At the LAK level, Ta$_2$C (P$\bar{3}$1m, trigonal) (remark: doubtful: it includes the strain energy of another functional's geometry) shows a ΔH$_f$ of -0.64 eV per atom. Experimentally, Ta2C (P-3m1) has a formation enthalpy of -48.5 kcal/mol (298 K).
According to RPA@r2SCAN, Sn$_2$SSe$_2$Te (P3m1, trigonal) has a ΔH$_f$ of -0.35 eV per atom.
According to PBEsol+D3(BJ)-ATM, Al$_3$BPAsSb$_2$ (Amm2, orthorhombic) has a ΔH$_f$ of 0.08 eV per atom.
According to r2SCAN+SOC, In$_2$NAs (Pmc2$_1$, orthorhombic) (remark: doubtful: it includes the strain energy of another functional's geometry) has a ΔH$_f$ of -0.11 eV per atom.
At the DFT-PBEsol level, NaBiTi$_2$O$_6$ (Imm2, orthorhombic) shows a ΔH$_f$ of -2.49 eV per atom.
According to DFT-PBEsol, InGa$_2$AlAsSb$_3$ (Cm, monoclinic) has a ΔH$_f$ of -0.15 eV per atom.
According to DFT (LDA), Mg$_2$PdSi$_2$ (P4/mbm, tetragonal) (remark: doubtful: it includes the strain energy of another functional's geometry) has a ΔH$_f$ of -0.40 eV per atom.
At the DFT-PBEsol level, VPtGe (P2$_1$/m, monoclinic) shows a ΔH$_f$ of -0.45 eV per atom.
According to hybrid DFT (HSE06), La$_3$ZrO (Pm$\bar{3}$m, cubic) (remark: doubtful: it includes the strain energy of another functional's geometry) has a ΔH$_f$ of -1.04 eV per atom.
According to DFT (r2SCAN), W$_2$SiGe (P2/m, monoclinic) has a ΔH$_f$ of 0.42 eV per atom.
According to DFT-PBEsol, MgAgCl$_3$ (P$\bar{3}$1m, trigonal) has a ΔH$_f$ of -1.32 eV per atom.
At the DFT-PBEsol level, CdZnTe$_2$ (Pmm2, orthorhombic) shows a ΔH$_f$ of -0.38 eV per atom.
According to rVV10, Sn$_4$ZrS$_5$Se$_5$ (P3m1, trigonal) has a ΔH$_f$ of -0.61 eV per atom.
According to DFT (r2SCAN), LuScIn (P4/nmm) has a ΔH$_f$ of -0.40 eV per atom.
According to hybrid DFT (HSE06), Ga3AlPAs3 (Pmm2) has a ΔH$_f$ of -0.52 eV per atom.
According to hybrid DFT (HSE06), PtRh$_4$Ti$_5$ (P4/mmm, tetragonal) has a ΔH$_f$ of -0.87 eV per atom.
According to PBEsol+D3(BJ), Rb$_2$TeBr$_3$Cl$_3$ (Cm, monoclinic) has a ΔH$_f$ of -1.65 eV per atom.
At the vdW-DF3-opt1 level, LiAg$_2$NbS$_4$ (P$\bar{4}$2m, tetragonal) shows a ΔH$_f$ of -0.76 eV per atom.
At the MACE-MPA-0+D3(BJ) (machine-learned potential) level, Sc$_2$AsPS$_8$ (P1, triclinic) shows a ΔH$_f$ of -0.96 eV per atom.
At the DFT (r2SCAN) level, Ta$_3$Mn$_2$Fe (P4/mmm, tetragonal) shows a ΔH$_f$ of -0.10 eV per atom.
According to MACE-MPA-0 (machine-learned potential), HfZrTa$_2$N$_4$ (Pmm2, orthorhombic) has a ΔH$_f$ of -1.42 eV per atom.
At the DFT-PBEsol level, KAlSi (P63/mmc) shows a ΔH$_f$ of -0.02 eV per atom.
At the DFT-PBEsol level, Mg3ZnSe2Te2 (Amm2) shows a ΔH$_f$ of -0.87 eV per atom.
At the DFT-PBEsol level, MgAgF$_4$ (I4/mcm, tetragonal) shows a ΔH$_f$ of -2.19 eV per atom.
According to hybrid DFT (HSE06), Nb$_3$Ru$_6$MnFe$_2$ (Immm, orthorhombic) has a ΔH$_f$ of -0.44 eV per atom.
According to DFT-PBEsol, Cs6Te2SeS (P3) has a ΔH$_f$ of -1.03 eV per atom.
According to AM05, CaHfSb$_2$ (R3m, rhombohedral) has a ΔH$_f$ of -0.70 eV per atom.
At the DFT (LDA) level, LaNi$_3$Zn$_2$ (Cmmm, orthorhombic) (remark: doubtful: it includes the strain energy of another functional's geometry) shows a ΔH$_f$ of -0.35 eV per atom.
According to optB86b-vdW, Ga$_2$AsSb (Pmm2, orthorhombic) (remark: doubtful: it includes the strain energy of another functional's geometry) has a ΔH$_f$ of -0.19 eV per atom.
According to DFT-PBEsol, orthorhombic IrSi has a ΔH$_f$ of -0.73 eV per atom. Measurements on it find a formation enthalpy of -129 kJ/mol.
According to hybrid DFT (HSE06), Sr$_2$ThLi$_2$S$_5$ (C2/m, monoclinic) has a ΔH$_f$ of -2.01 eV per atom.
According to DFT-PBEsol, Pd$_4$Au$_3$Al (I4/mmm, tetragonal) has a ΔH$_f$ of -0.37 eV per atom.